Computed values

anatase-type ZrO2 (I4_1/amd, tetragonal) | r2SCAN+rVV10 | volume: 14.3 Å³ per atom [lab value: ZrO2 (P21/c): volume = 11.72 Å³/atom (diffraction)]
Tl3(BH4)Cl2 (Amm2) | vdW-DF-cx | volume: 19.2 Å³ per atom
LiRhF4 (P2/c) | r²SCAN | volume: 10.9 Å³ per atom
Rb2PtSb2 (Cmcm, orthorhombic) | r2SCAN+rVV10 | volume: 34.9 Å³ per atom
Mg2Rh5GaB2 (P4/mbm) | r²SCAN | volume: 12.7 Å³ per atom
LiPtSb (F-43m, cubic) | GGA-PBEsol | volume: 19.0 Å³ per atom
Li2PbGeS4 (I-42m, tetragonal) | r2SCAN+rVV10 | volume: 20.6 Å³ per atom
GeBrF (P2_12_12_1, orthorhombic) | r2SCAN+rVV10 | volume: 24.2 Å³ per atom
Na2MgGeS4 (I-42m, tetragonal) | r²SCAN | volume: 20.7 Å³ per atom
PdPtAs4 (P2_1/c, monoclinic) | r2SCAN+rVV10 | volume: 18.0 Å³ per atom
TaSeS (P-3m1, trigonal) | r2SCAN+rVV10 | volume: 20.9 Å³ per atom
As8O13 (R3m, rhombohedral) | r2SCAN+D4 | volume: 15.9 Å³ per atom
Na2TiN2 (C2/c, monoclinic) | r²SCAN | volume: 14.6 Å³ per atom
BaZnGeF (P4/nmm, tetragonal) | r2SCAN+rVV10 | volume: 21.3 Å³ per atom
Zr3PSBr3 (P3m1, trigonal) | r2SCAN+rVV10 | volume: 23.9 Å³ per atom
LaAu3 (Fm-3m, cubic) | r²SCAN | volume: 22.4 Å³ per atom
Li2Zn3Mo4N8 (R-3m) | GGA-PBEsol | volume: 9.4 Å³ per atom
Cu2HgBr2 (I4/mmm, tetragonal) | HSE06+D3 | volume: 24.2 Å³ per atom
MgF2 (I4/m, tetragonal) | r2SCAN+rVV10 | volume: 13.2 Å³ per atom [lab value: MgF2 (P42/mnm): volume = 10.88 Å³/atom (diffraction)]
orthorhombic perovskite SrSnO3 (Pnma, orthorhombic) | r²SCAN | volume: 13.3 Å³ per atom [lab value: volume = 13.07 Å³/atom (diffraction)]
NbOCl3·H2O (P2_1/m, monoclinic) | PBE0 | volume: 21.1 Å³ per atom
CeAc2O4F2 (P-3m1, trigonal) | r2SCAN+rVV10 | volume: 16.1 Å³ per atom
MgGa2Ge2O8 (P21/c) | r²SCAN | volume: 12.7 Å³ per atom
Li2Hg2Te3 (Imm2, orthorhombic) | r2SCAN+rVV10 | volume: 29.5 Å³ per atom
TiNiP (Pnma, orthorhombic) | GGA-PBEsol | volume: 12.1 Å³ per atom
RbNbBr6 (I-4) | r2SCAN+rVV10 | volume: 34.6 Å³ per atom
Cs2Hf(BO3)2 (R-3m, rhombohedral) | r2SCAN+rVV10 | volume: 15.2 Å³ per atom
Mg(SeCN)2 (C2/m, monoclinic) | r2SCAN+rVV10 | volume: 19.2 Å³ per atom
KIn2Sn2 (I4/mmm, tetragonal) | r²SCAN | volume: 31.3 Å³ per atom
Hf2SnN MAX phase | GGA-PBE | volume: 16.9 Å³ per atom
Mg4P2Te (R-3m, rhombohedral) | HSE | volume: 21.2 Å³ per atom
LuScOsPt (F-43m, cubic) | GGA-PBEsol | volume: 17.5 Å³ per atom